Simulation summary

Pt2SeS3, sheet by DFT-PBE (remark: doubtful) => electron affinity χ 4.68 eV
MgCu2-type CaAl$_{2}$, neutral interstitial O, Al-rich limit, 24-atom supercell by DFT (r2SCAN) (remark: doubtful: it includes the strain energy of another functional's geometry) => energy of formation -4.04 eV
CrAu4 in I4/m, (110) surface, 13.8 Å film by DFT-PBEsol (remark: doubtful: it includes the strain energy of another functional's geometry) => specific surface energy 1.36 J/m²
CoAuSi2 in Pmn21, (010) surface, 11.0 Å film by BLYP => calculated band gap E$_{g}$ 0.00 eV
CsCl-type KCl by HSE06@PBE => calculated E$_{g}$^dir 6.357 eV; vs lab value: KCl (NaCl type, Fm-3m): band gap 8.5 eV
MoSiC$_{2}$ in P6$_{3}$mc, neutral missing C atom (next to 1 Mo and 3 Si), supercell size: 32 atoms by DFT-PBEsol => mean radial displacement of the defect's first coordination shell (positive outward) -0.175 Å, largest displacement of a host atom 0.425 Å
Ta$_{2}$Nb$_{4}$C$_{3}$ in Cm, Hf at the Ta position (site 2 of 2), 1 in every 6 substituted by DFT (LDA) => substitution energy E$_{sub}$ 0.01 eV
In$_{2}$AlSb$_{3}$ in P3m1, neutral missing Sb atom (next to 1 Al and 3 In), supercell size: 24 atoms, reference: pure elements by DFT (r2SCAN) => energy of formation 2.64 eV
MoPtNi in Imm2, (100)-oriented surface, d$_{slab}$ = 5.4 Å by DFT (LDA) => WF 4.86 eV
LiAlO$_{2}$ in P4$_{1}$2$_{1}$2 by PBE+D3(BJ) => calculated E$_{g}$^dir 4.659 eV
SnSi$_{2}$ in Imma, (110)-oriented surface, H-capped slab of thickness 5.8 Å by DFT-PBE => surface energy γ relative to the bulk crystal and gas-phase H$_{2}$ 0.163 J/m²
alpha-PbF$_{2}$ in Pnma, (010)-oriented surface, d$_{slab}$ = 5.8 Å by DFT (r2SCAN) => calculated E$_{g}$^dir 4.850 eV; vs lab value: bulk PbF2 (Fm-3m): band gap 5.84 eV (298 K, reflectance)
Co4Pd in Immm by MACE-MPA-0 (machine-learned potential) => heat of formation 0.05 eV atom⁻¹
Ta$_{2}$Si$_{3}$C$_{5}$ in Cm, As at the C position (site 2 of 5), 1 in every 15 substituted by DFT-PBE => substitution energy E$_{sub}$ 0.25 eV
hexagonal-diamond Ge in P63/mmc, neutral F interstitial, 48-atom cell by GFN1-xTB (tight binding) => calculated occupied-unoccupied gap 0.000 eV
MnFeB$_{2}$ in Pmn2$_{1}$, (100)-oriented surface, d$_{slab}$ = 7.4 Å by MACE-MPA-0 (machine-learned potential) => specific surface energy 2.79 J/m²
InGaZnO$_{4}$ in R3m, neutral In-on-Ga antisite, supercell size: 28 atoms by DFT-PBEsol => mean radial displacement of the defect's first coordination shell (positive outward) 0.128 Å, largest displacement of a host atom 0.162 Å
Mg$_{2}$BiSbN$_{4}$ in I$\bar{4}$m2 by MACE-MPA-0 (machine-learned potential) => heat of formation 0.01 eV atom⁻¹
zinc-blende AlAs in F-43m, (110) surface, 10.1 Å film by hybrid DFT (HSE06) => calculated band gap E$_{g}$ 1.46 eV; vs lab value: bulk AlAs (F-43m): band gap 2.23 eV (4 K)
lonsdaleite-type Sn, (0001)-oriented surface, H-capped slab of thickness 11.3 Å by DFT-PBEsol (remark: doubtful) => density of states within about 0.2 eV of the Fermi energy 0.022 states/eV per atom
Ga2AlAs3 in Imm2, (010) surface, 6.0 Å film by DFT (LDA) => ionisation energy 5.46 eV
Ag$_{2}$S in Cmcm, N at the S position, 1 in every 8 substituted by SCAN (remark: doubtful) => total spin magnetic moment of the cell 0.447 μ_B, maximum spin magnetic moment on a single atom 0.125 μ_B
LiZn, (111)-oriented film, around 11 angstroms thick, outermost lithium swapped out for gold by PBEsol+D3(BJ) => WF 4.48 eV
HgZnS2 in P63mc, (10-10) surface, 10.2 Å film by hybrid DFT (HSE06) => calculated band gap E$_{g}$ 1.66 eV
Sn5ZnO6 in Pm, sheet, 1 layer by PBE+D3(BJ) (remark: doubtful) => ionisation energy 5.08 eV
Co$_{2}$B in I4/mcm, (101)-oriented surface, d$_{slab}$ = 4.8 Å by DFT (LDA) (remark: doubtful: it includes the strain energy of another functional's geometry) => specific surface energy 3.59 J/m²
Ga3AsSb2 in P3m1, neutral Ga-on-As antisite, 24-atom cell by DFT-PBEsol => density of states within about 0.4 eV of the Fermi energy 0.225 states/eV per atom
Mg$_{2}$Sc in P6$_{3}$/mmc, (10$\bar{1}$0)-oriented surface, d$_{slab}$ = 11.1 Å by DFT (r2SCAN) => specific surface energy 0.92 J/m²
Ca$_{2}$Ti$_{2}$MnO$_{8}$ in C2/m, (110)-oriented surface, d$_{slab}$ = 15.6 Å by DFT-PBEsol => nearest-neighbor distance averaged over all atoms 1.927 Å, height difference between the highest and lowest nuclei in the film 14.32 Å, minimum interatomic distance 1.728 Å
FeSe$_{2}$ in Pa$\bar{3}$, (001)-oriented surface, d$_{slab}$ = 5.7 Å by PET-OMat-S (machine-learned potential) => specific surface energy 0.76 J/m²
In2Al2PAs3 in Pmm2 by DFT-PBEsol => B$_{0}$ 67 GPa
HgZn7Te8 in Pm by PET-OMat-S (machine-learned potential) => heat of formation -0.43 eV atom⁻¹